DFT results

Formula  Symmetry  Case  measured  Method  Remark  Result
In1 La2 Pd6  P3̄m1  (101̄1) facet, 3.9 Å thin film  -  SG4  doubtful: it includes the strain energy of another functional's geometry  γ_surf 1.2 J m-2
Ir3 Ru1  I4/mmm  iron-for-iridium substitution (Fe_Ir) (site 2 of 2), 1 in every 24 substituted  -  SevenNet-l3i5 (machine-learned potential)  -  substitutional energy 0.2 eV
Cs2 F4 O2 Te1  C2/m  -  -  HSE12s  -  theoretical electronic band gap 5.7 eV
Ge1 Mg1 Na4 Se6 Si1  P1  -  -  HSE  -  E_form -1.0 eV atom⁻¹
Li1 Nb1 O2  R3m  -  Li1 Nb1 O2 (P63/mmc): volume 9.66 Å³/atom (diffraction)  HSE  -  volume per atom 10 A^3/atom
Ga1 In3 Se2 Te2  P3m1  neutral gallium monovacancy (V_Ga) (site 1 of 2), 48 atoms/cell  -  rVV10  -  average outward breathing displacement of the defect's nearest neighbours 0.161 Å; largest displacement of a host atom 0.593 Å
Hf1 Mo1 N2  Pnma  (100) facet, 13.6 Å thin film  -  HSE  -  DOS within ~0.2 eV of EF 0.234 states/eV per atom
Ga4 Pd3 Sr2 Zn1  P4̄m2  -  -  GGA-PBEsol  -  volume per atom 20 A^3/atom